When ScBO3 (R-3c) is measured, the thermal conductivity is 23 W/(m K) (along c, 300 K, absolute steady-state longitudinal heat flow). calcite-type ScBO3 (temperature: 300) was studied in DFT-HSE06, where its κL along the highest-κL direction (BTE, HSE06, 300 K) equals 18.79 W m⁻¹ K⁻¹, its directionally averaged lattice thermal conductivity κL of the isotopically pure crystal at 300 K from the HSE06 phonon BTE equals 18.63 W m⁻¹ K⁻¹, its 4-phonon scattering normalised by total scattering for heat-transporting modes at 300 K (phonon Boltzmann equation, HSE06 hybrid DFT) equals 4.8 %, its mean free path above which phonons carry half of the heat at 300 K (Boltzmann transport, HSE06) equals 31.8 nm, its κL along a at 300 K (HSE06, BTE) equals 18.79 W m⁻¹ K⁻¹ and its b-axis lattice thermal conductivity at 300 K (HSE06, phonon BTE) equals 18.79 W m⁻¹ K⁻¹.
MgHgZn2S4 (I-4) (temperature: 300) was studied in DFT-HSE06, where its κL along the highest-κL direction (BTE, HSE06, 300 K) equals 4.51 W m⁻¹ K⁻¹, its directionally averaged lattice thermal conductivity κL of the isotopically pure crystal at 300 K from the HSE06 phonon BTE equals 4.39 W m⁻¹ K⁻¹, its 4-phonon scattering normalised by total scattering for heat-transporting modes at 300 K (phonon Boltzmann equation, HSE06 hybrid DFT) equals 20.0 %, its mean free path above which phonons carry half of the heat at 300 K (Boltzmann transport, HSE06) equals 183.0 nm, its κL along a at 300 K (HSE06, BTE) equals 4.51 W m⁻¹ K⁻¹ and its b-axis lattice thermal conductivity at 300 K (HSE06, phonon BTE) equals 4.51 W m⁻¹ K⁻¹.
Within DFT-HSE06, AlFeSr2O6 (Fm-3m) (temperature: 300) (remark: without scattering by spins) is found to have a κL along the highest-κL direction (BTE, HSE06, 300 K) of 8.91 W m⁻¹ K⁻¹, a directionally averaged lattice thermal conductivity κL of the isotopically pure crystal at 300 K from the HSE06 phonon BTE of 8.93 W m⁻¹ K⁻¹, a κL along a at 300 K (HSE06, BTE) of 8.91 W m⁻¹ K⁻¹, a b-axis lattice thermal conductivity at 300 K (HSE06, phonon BTE) of 8.91 W m⁻¹ K⁻¹ and a component of the lattice thermal conductivity tensor along c at 300 K (DFT-HSE06, BTE) of 8.91 W m⁻¹ K⁻¹.
γ-Sn3N4 was studied in DFT-HSE06, where its κL along the highest-κL direction (BTE, HSE06, 300 K) equals 45.16 W m⁻¹ K⁻¹.